DFT results

SCAN run on LiTaO3 (space group #127) finished: calculated band gap = 2.83 eV; vs observed: LiTaO3 (R3c): band gap 4.7 eV
PBEsol run on WMo3 (space group P4/mmm), +1.5% biaxial strain in the (001) plane finished: strain normal to the (001) plane = -1.054 %
PBEsol run on Ta2O5 (space group #65), under uniaxial strain of -1.5% in the [010] direction finished: lattice constant a = 3.878 Å, lattice constant b = 12.82 Å, lattice constant c = 3.866 Å, density = 7.635 g/cm³, mean distance to the nearest neighbour = 1.933 Å, shortest distance from Ta to its first shell of neighbours = 1.891 Å; vs observed: unstrained Ta2O5 (phase not stated): density 8.311 g/cm³
r²SCAN run on Hf2TiMoSi4 (space group #6), +2% (001) biaxial strain, out-of-plane dimension fixed finished: calculated band gap = 0.00 eV
PBEsol run on FeNi2O4 (space group #227), biaxially strained by -0.75% in the (001) plane (remark: doubtful) finished: density = 6.198 g/cm³, mean distance to the nearest neighbour = 1.832 Å, shortest distance from Ni to its first shell of neighbours = 1.961 Å, longest distance from Ni to its first shell of neighbours = 1.975 Å, strain normal to the (001) plane = 1.228 %
HSEsol run on ScGa2AlO6 (space group Cm), +4.5% biaxial strain in the (001) plane finished: calculated smallest direct gap = 4.491 eV
PBEsol run on zinc-blende FeN (space group F-43m) finished: bulk modulus = 302 GPa; vs observed: FeN (P63/mmc): bulk modulus 198 GPa (synchrotron powder XRD in a diamond anvil cell)
PET-OMAD-S (machine-learned potential) run on CaMgW2S8 (space group I-4) finished: volume = 22.1 Å³ per atom
PBEsol run on Ti5NiBSi2 (space group #38), biaxially strained by +2% in the (001) plane finished: longest distance from B to its first shell of neighbours = 2.513 Å, strain normal to the (001) plane = -1.588 %
LAK run on LuGa2AlO6 (space group #146) (remark: doubtful: it includes the strain energy of another functional's geometry) finished: formation energy = -2.87 eV per atom
rSCAN run on rhombohedral CsGeCl3 (space group R3m), +1.5% uniaxial strain along [1-100], other dimensions held finished: calculated band gap = 2.31 eV
PBE run on Li2AgSb (space group #63) (remark: without LO-TO splitting) finished: highest zone-center phonon = 355 cm⁻¹
HSE06@PBE run on Li3NbS4 (space group #215), biaxially strained by +0.75% in the (001) plane finished: calculated smallest direct gap = 4.345 eV
PBE+U run on BaSrCoO3 (space group #15) finished: volume = 16.6 Å³ per atom
MACE-MPA-0 (machine-learned potential) run on GaScSi2O7 (space group #5) (remark: without LO-TO splitting) finished: highest zone-center phonon = 1086 cm⁻¹
r²SCAN run on PbZnSnSe4 (space group #82), under uniaxial strain of +1% in the [001] direction finished: mean transverse strain = -0.249 %
r²SCAN run on SnSiO4 (space group #3), biaxially strained by +2.4% in the (010) plane finished: calculated band gap = 2.73 eV
PBEsol run on Au2Br3 (space group R-3c) finished: volume = 25.2 Å³ per atom
HSE06 run on MgFe2O4 (space group #141) finished: largest spin moment on one atom = 4.216 μB; vs observed: MgFe2O4 (spinel, Fd-3m): ordered moment 3.89 μB (for Fe, Fe3+ on tetrahedral A site, 14 mol% Mg on A sites, neutron diffraction)
r²SCAN run on Zn4SnSiO8 (space group #82) finished: volume = 12.3 Å³ per atom
PBE+D3(BJ) run on In2TeSe (space group #160) finished: mean distance to the nearest neighbour = 2.748 Å, lattice constant a = 4.174 Å, lattice constant c = 25.36 Å, mean distance from the In site to its 4 nearest neighbours = 2.763 Å
PET-MAD-S 1.6 (machine-learned potential) run on WMo2N3 (space group P63/mmc) finished: shear modulus (Hill average) = 175.7 GPa, Young's modulus (Hill average) = 443.1 GPa, energy relative to the P-3m1 order = -0.593 meV/atom
PBEsol run on TiSiC2 (space group #156) finished: lattice constant a = 3.178 Å, lattice constant c = 10.57 Å, density = 3.588 g/cm³, mean distance to the nearest neighbour = 1.935 Å
LDA run on SrAl2ZrO6 (space group #121) finished: hole mass (harmonic mean over directions) = 0.969 m_e
PBEsol run on MoAlGe (space group #153), biaxially strained by +1.2% in the (0001) plane finished: lattice constant a = 4.862 Å, lattice constant c = 6.631 Å, density = 7.178 g/cm³, mean distance to the nearest neighbour = 2.614 Å, shortest distance from Ge to its first shell of neighbours = 2.612 Å, longest distance from Ge to its first shell of neighbours = 2.819 Å
PBE run on delafossite CuInO2, biaxially strained by -0.8% in the (10-10) plane finished: lattice constant a = 3.374 Å, lattice constant c = 17.38 Å, density = 6.167 g/cm³, mean distance to the nearest neighbour = 1.932 Å, shortest distance from In to its first shell of neighbours = 2.203 Å, longest distance from In to its first shell of neighbours = 2.218 Å; vs observed: unstrained CuInO2 (3-layer polytype, R-3m): a = 3.29, c = 17.39 Å (powder)
PBEsol run on Hf2Ta3Nb2C7 (space group #107), biaxially strained by +1% in the (001) plane finished: lattice constant a = 3.204 Å, lattice constant c = 31.31 Å, density = 12.09 g/cm³, mean distance to the nearest neighbour = 2.217 Å, shortest distance from Hf to its first shell of neighbours = 2.252 Å, longest distance from Hf to its first shell of neighbours = 2.280 Å
PBE0@PBE run on InGa3N4 (space group #156), biaxially strained by -0.5% in the (0001) plane finished: calculated smallest direct gap = 2.274 eV; vs observed: InGa3N4 (alloy, P63mc): band gap 2.55 eV (film, 105 nm, 295 K, optical transmission)
rev-vdW-DF2 run on TaSi4C3Ge2 (space group #160) finished: density of states within about 0.2 eV of the Fermi level = 0.344 states/eV per atom
PBE+D3(BJ) run on TaWS2Se2 (space group #156) finished: volume = 19.3 Å³ per atom
PET-OMAD-S (machine-learned potential) run on HfTa3Si8 (space group #38) finished: bulk modulus = 157 GPa
PET-MAD-S 1.6 (machine-learned potential) run on SrPbTi2O6 (space group #123), +2.25% (001) biaxial strain, out-of-plane dimension fixed finished: energy relative to the unstrained cell = 15.17 meV/atom, mean in-plane stress, positive in tension = 8.477 GPa